{"compound": "Al3 As2 P1", "space_group": "No. 44", "system": "Te substitutional on P (Te_P), 1 in every 5 substituted", "method": "DFT (PBE)", "remark": "doubtful: it includes the strain energy of another functional's geometry", "energy of substitution [eV]": 1.59}
{"compound": "ordered KBr₀.₇₅Cl₀.₂₅", "space_group": "No. 221", "system": "S substitutional on Br (S_Br), 1 in every 12 substituted", "method": "DFT (PBE)", "unit-cell parameter a [Å]": 6.609, "avg. dopant–NN distance (6 neighbors) [Å]": 3.288, "ΔV/V (per-atom volumes) [%]": -0.144}
{"compound": "BiSbTe3", "space_group": "R3m", "system": "sheet, 2 layers", "method": "PBE+D3(BJ)", "me* [m₀]": 0.09}
{"compound": "orthorhombic AgInS₂ (010)", "system": "8.2 Å thick film", "method": "DFT (PBEsol)", "surface energy per unit area [J/m²]": 0.39}
{"compound": "beta-Ga₂O₃ (100)", "space_group": "No. 12", "system": "12.1 Å thick film", "method": "PW91", "remark": "doubtful: it includes the strain energy of another functional's geometry", "surface energy per unit area [J/m²]": 0.48}
{"compound": "O2 Ti1", "space_group": "No. 180", "method": "Buckingham (force field)", "average volume per atom [A^3/atom]": 21.4, "measured": "O2 Ti1 (P42/mnm): volume = 10.41 Å³/atom (diffraction)"}
{"compound": "Al4 Rh1 Ru3", "space_group": "No. 229", "system": "Ni substitutional on Rh (Ni_Rh), 1 in every 4 substituted", "method": "r2SCAN+rVV10", "DOS within ~0.4 eV of EF [states/eV per atom]": 0.610}
{"compound": "Ag1 Cr1 S2", "space_group": "No. 160", "system": "ε_biaxial = -2%, strain plane (0001)", "method": "DFT (PBEsol)", "largest atomic spin magnetic moment [μ_B]": 2.559, "measured": "Ag1 Cr1 S2 (R3m): ordered moment = 2.66 μB (for Cr, at 1.5 K, by neutron diffraction, on a powder)"}
{"compound": "zincblende ZnO", "system": "In substitutional on Zn (In_Zn), 1 in every 16 substituted", "method": "PBE+D3(BJ)", "calculated max. energy gap near EF [eV]": 0.661, "calculated energy gap between occupied and unoccupied states [eV]": 0.000, "measured": "undoped ZnO (zinc blende, F-43m): band gap = 3.27 eV"}
{"compound": "Ag1 As1 Hg1 S3", "space_group": "No. 9", "system": "neutral missing Ag atom (V_Ag), 36-atom supercell, elemental reference states", "method": "PET-OMat-S+D3(BJ) (machine-learned potential)", "formation enthalpy [eV]": 0.62}
{"compound": "MgZnO2", "space_group": "Cm", "system": "(010) surface, 8.2 Å film", "method": "PET-OMat-S (machine-learned potential)", "surface energy per unit area [J/m²]": 1.13}
{"compound": "SrMg2N2", "space_group": "P-3m1", "system": "(11-20) surface, 3.6 Å film", "method": "DFT-LDA", "remark": "doubtful: it includes the strain energy of another functional's geometry", "surface energy per unit area [J/m²]": 1.35}
{"compound": "As2 Pd1", "space_group": "No. 139", "system": "2D sheet, 3 layers thick", "method": "DFT-LDA", "remark": "doubtful", "DOS within ~0.2 eV of EF [states/eV per atom]": 0.409}
{"compound": "Cd3 Ga2 O6", "space_group": "No. 8", "system": "neutral missing O atom (V_O) (site 2 of 6), 33-atom supercell, elemental reference states", "method": "DFT-LDA", "formation enthalpy [eV]": 1.84}
{"compound": "Mo1 Nb2 W2 (100)", "space_group": "No. 12", "system": "19.4 Å thick film", "method": "PET-MAD-S 1.6 (machine-learned potential)", "surface energy per unit area [J/m²]": 2.85}
{"compound": "CoAs", "space_group": "Pnma", "method": "DFT (PBE)", "DOS within ~0.4 eV of EF [states/eV per atom]": 0.580, "DOS spin polarization near EF [%]": 8.57, "largest atomic spin magnetic moment [μ_B]": 0.258}
{"compound": "ordered Ge₀.₂₅Si₀.₇₅", "space_group": "No. 160", "system": "+1% biaxial strain in the (0001) plane ({111} of the parent cubic lattice)", "method": "DFT (PBEsol)", "calculated max. energy gap near EF [eV]": 0.432, "calculated energy gap between occupied and unoccupied states [eV]": 0.432}
{"compound": "In3Al2GaP3As3", "space_group": "Cm", "method": "DFT (PBEsol)", "longitudinal acoustic velocity (polycrystalline average) [km s⁻¹]": 5.075, "transverse sound velocity vt of the polycrystalline aggregate [km s⁻¹]": 2.808, "Debye temperature from elastic constants [K]": 322.6}
{"compound": "HfO2", "space_group": "Pca21", "method": "DFT (PBEsol)", "average volume per atom [A^3/atom]": 10.9, "measured": "HfO2 (P21/c): volume = 11.53 Å³/atom (diffraction)"}
{"compound": "Cd1 Te3 Zn2", "space_group": "No. 156", "system": "As substitutional on Te (As_Te) (next to 1 Cd and 3 Zn), 16.7% As-doped", "method": "DFT (PBE)", "remark": "doubtful", "calculated max. energy gap near EF [eV]": 0.380}
{"compound": "As1 Sb1 Se3", "space_group": "No. 62", "system": "Sn substitutional on Sb (Sn_Sb), 1 in every 8 substituted", "method": "r2SCAN+rVV10", "remark": "doubtful: it includes the strain energy of another functional's geometry", "energy of substitution [eV]": 0.31}
{"compound": "W", "system": "(110) film, about 11 Å thick", "method": "DFT (PBEsol)", "calculated Eg [eV]": 0.00}
{"compound": "ordered Sc₀.₈In₀.₂N", "space_group": "No. 12", "method": "PET-MAD-S 1.6 (machine-learned potential)", "lowest zone-center optical phonon frequency (negative if imaginary) [cm^-1]": 141.0}
{"compound": "Cs3RbBa4I12", "space_group": "Pm", "method": "DFT (PBEsol)", "calculated Eg [eV]": 3.59}